formula; space group; system; theory; remark; result; experiment
AcHgO6I; P312; (10-10) biaxial strain, ε_∥ = +3%, ε_⊥ = 0; hybrid DFT (HSE06); -; computed min. direct gap 2.881 eV; -
MoInO4; Cmmm; -; hybrid DFT (HSE06); without LO-TO splitting; highest Γ-point phonon frequency 821 cm^-1; -
PtAl; P3m1; -; DFT (PBEsol); -; E_form -0.57 eV per atom; PtAl (P213): formation enthalpy -47.95 kcal/mol, or -1.04 eV/atom (298 K)
Ba4SSe3; P4/mmm; -; BLYP; -; lowest optical phonon frequency at Γ (imaginary shown as negative) 40.48 cm^-1; -
Ti2CuPd5; I4/mmm; -; DFT (PBEsol); -; "electronic density of states near the Fermi level (within about 0.4 eV) 1.110 states/eV per atom; spin polarization near the Fermi level 25.54 %; Voigt–Reuss–Hill shear modulus 79.08 GPa; polycrystalline Young's modulus (Hill) 209.2 GPa; highest Γ-point phonon frequency of the simulation cell 251.5 cm^-1; largest local spin magnetic moment μ_spin 0.362 μB"; -
In3Ga5P2As6; R3m; -; GW (G0W0 from r2SCAN); -; computed E_gap 0.79 eV; -
Ba2ZnH6; P-3m1; -; SevenNet-0 (machine-learned potential); -; "c44 12.95 GPa; VRH Poisson's ratio 0.301; aggregate compressional wave velocity V_P 3.694 km s⁻¹; polycrystalline transverse sound velocity 1.972 km s⁻¹; Debye temperature derived from elastic moduli 272.3 K"; -
In5N2PAs2; R3m; -; PET-OMAD-S (machine-learned potential); -; lowest optical phonon frequency at Γ (imaginary shown as negative) 30.94 cm^-1; -
YNi2GeAs; I4mm; using the YNi2GeP cell parameters; hybrid DFT (HSE06); -; lowest optical phonon frequency at Γ (imaginary shown as negative) 97.15 cm^-1; -
HfReB2; Amm2; -; hybrid DFT (HSE06); -; computed E_gap 0.00 eV; -
CuAu-ordered copper indium sulfide; P-4m2; -; DFT (r2SCAN); without LO-TO splitting; highest Γ-point phonon frequency 306 cm^-1; CuInS2 (I-42d): highest zone-centre phonon 328 cm⁻¹ (infrared spectroscopy)
Cd4HgSTe4; R3m; -; PET-OMAD-S (machine-learned potential); -; "c44 11.57 GPa; VRH Poisson's ratio 0.356; aggregate compressional wave velocity V_P 3.147 km s⁻¹; polycrystalline transverse sound velocity 1.488 km s⁻¹; Debye temperature derived from elastic moduli 156.5 K"; -
Ba2ScZrO6; Fm-3m; -; DFT (PBEsol); -; "calculated density 5.816 g/cm^3; average nearest-neighbor distance 2.255 Å; a-axis length 8.334 Å; Sc-site bond length averaged over the 6 nearest neighbours 2.086 Å"; -
Zr6WPt; I4/mmm; 1.5 GPa; hybrid DFT (HSE06); -; lowest optical phonon frequency at Γ (imaginary shown as negative) 106.2 cm^-1; -
Sr3MgAg2; P4/mmm; -; hybrid DFT (HSE06); -; K_0 23 GPa; -
NbW4Mo; C2/m; at 6 GPa; optB88-vdW; -; computed E_gap 0.00 eV; -
V2MoCr; Fm-3m; uniaxial strain ε = -0.75% along [110]; DFT (r2SCAN); -; volume per atom 13.2 Å³/atom; -
Sc2PbSnO6; R3; (0001) in-plane biaxial strain of +3%; SevenNet-l3i5 (machine-learned potential); -; "energy difference ΔE with respect to the unstrained lattice 19.89 meV/atom; mean in-plane normal stress in the tension-positive convention 7.806 GPa"; -
Cd2MnI6; P-31m; -; r2SCAN+rVV10; doubtful; orientationally averaged effective hole mass (harmonic average) 0.786 m_0; -
KNa4CuO2Se; P4/mmm; uniaxial strain ε = +1.5% along [001]; N12; -; "lowest optical phonon frequency at Γ (imaginary shown as negative) -134.5 cm^-1; mean clamped-ion dielectric constant 3.499; zero-frequency electronic refractive index (directional average) 1.871"; -
Cd2BiSbO6; R-3; -; DFT (PBEsol); -; K_0 120 GPa; -
RbCsZn2AsP; C2/m; -; r2SCAN+D3(BJ); -; computed E_gap 0.89 eV; -
Cr3WSb8; P422; (110) in-plane biaxial strain of -1.2%; optPBE-vdW; -; volume per atom 21.1 Å³/atom; -
Ta5Cu; P4/mmm; -; DFT (PBEsol); -; "300 K lattice-scattering resistivity in the basal plane 22.33 uOhm cm; phonon-limited resistivity along the c axis at 300 K 52.95 uOhm cm; total EPC strength λ 0.833; electron mean free path at 300 K 2.948 nm"; -